Simulation summary

PBE+D3(BJ) predicts that a two-dimensional crystal of TaSeTe (R3m) (1-layer-thick film) has a cleavage energy E_cl of 0.62 J/m^2.
HSE06@PBE predicts that the (100) GeSiO4 surface (P21) (4.3 Å thick film) has an electron affinity of 3.47 eV.
PBEsol gives the (110) Al5Ni4Pt surface (P4/mmm) (4.1 Å thick film) a surface energy of 1.76 J/m^2.
PBE gives the (11-20) WTaN2 surface (P-6m2) (5.8 Å thick film) a DOS within ~0.2 eV of E_F of 0.555 states/eV per atom.
PET-MAD-S 1.6 (machine-learned potential) predicts that Sb2AsNF (C2/m) has an average volume per atom of 21.1 Å³ per atom.
r²SCAN gives hcp strontium a unit-cell parameter a of 4.287 Å, a unit-cell parameter c of 7.168 Å, a crystallographic density D_x of 2.551 g cm⁻³, a ⟨d_NN⟩ of 4.287 Å and a Sr–neighbour distance averaged over the 12 closest atoms of 4.321 Å. Experimentally, it has a = 4.32, c = 7.06 Å (hcp, higher-temperature allotrope) and a density of 2.55 g/cm³ (hcp, 521 K, X-ray).
PBE+U gives CoFeC2O6 (R-3) a maximum site-projected spin moment of 3.639 μ_B.
PBE+D3(BJ) gives GaInSe2 (R3m) (remark: without LO-TO splitting) a highest Γ-point phonon frequency of 263 cm^-1.
r2SCAN+D3(BJ) gives tin-site niobium in Sn2GeSe6 (P-3m1) (1 out of 8) a unit-cell parameter a of 3.748 Å, a unit-cell parameter c of 18.48 Å, an average nearest-neighbor distance at the 6-coordinate dopant site of 2.615 Å and a lattice volume change on a per-atom basis of -0.527 %.
PBE+D3(BJ) gives a two-dimensional crystal of Bi2Te2S (R3m) (2 ML) a ⟨d_NN⟩ of 2.972 Å, a separation of the outermost nuclei along the surface normal of 17.08 Å and an average layer spacing d_avg of 9.790 Å.
PBEsol predicts that arsenic-site antimony (site 1 of 5) in Al2Ga3As5 (R3m) (1 out of 20) has a unit-cell parameter a of 4.025 Å, a unit-cell parameter c of 49.21 Å, an average nearest-neighbor distance at the 4-coordinate dopant site of 2.582 Å and a lattice volume change on a per-atom basis of 1.231 %.
SevenNet-0 (machine-learned potential) gives TiNbO4 (I-4m2) a formation enthalpy of -2.76 eV/atom.
MACE-MPA-0+D3(BJ) (machine-learned potential) gives ZrTi3S2O6 (C2/m) a highest Gamma-point phonon wavenumber of the calculated cell of 724.2 cm^-1.
vdW-DF predicts that a sheet of ZrS2 (P63/mmc) (2 layers) has an ionisation energy of 6.68 eV. As measured, ZrS2 (P-3m1) has an ionisation energy of 6.9 eV (single crystal, (001) face, photoemission threshold).
PET-OMat-S (machine-learned potential) predicts that a neutral germanium-on-tin antisite in SnGeO4 (Cmmm) (supercell size: 24 atoms, reference: pure elements) has an E_form of 0.20 eV.
PBEsol gives the (100) pyrite palladium diselenide surface (9.5 Å thick film) a surface energy of 0.35 J/m^2.
PBE predicts that the (11-20) GaInPAs surface (R3m) (10.3 Å thick film) has a surface energy of 0.49 J/m^2.
PBE predicts that PbGeC2 (P3m1) has an arithmetic mean of the Voigt and Reuss shear moduli of 85.74 GPa, a Young's modulus (Voigt–Reuss–Hill average) of 206.5 GPa, a C11 of 237.1 GPa, a C12 of 60.81 GPa, a C13 of 39.79 GPa and a C33 of 292.9 GPa.
PBE predicts that the (010) surface of Hf2Ti2CN (Cmmm) (11.4 Å film) has a DOS within ~0.2 eV of E_F of 0.817 states/eV per atom.
LDA gives aluminum-site lead in AlIn3P4 (P-42m) (-2.4% (001) epitaxial strain, dopant fraction 1/4) (remark: doubtful: it includes the strain energy of another functional's geometry) a substitutional energy of 2.55 eV.
HSEsol gives a neutral vacant aluminum site (4-fold site) in Al3ScC3 (P63/mmc) (42 atoms/cell) (remark: doubtful: the moment doesn't fit the electron count, so bands are partly filled on this k-mesh) a M_tot per cell of 1.667 μ_B and a maximum site-projected spin moment of 0.233 μ_B.
r²SCAN gives CoCdC2O6 (R-3) an average volume per atom of 10.4 Å³ per atom.
LDA gives Li2ClF (P4/mmm) an average volume per atom of 11.9 Å³ per atom.
LDA predicts that a neutral vacant gallium site in AlGaO3 (R32) (40 atoms/cell) has a M_tot per cell of 3 μ_B and a maximum site-projected spin moment of 0.282 μ_B.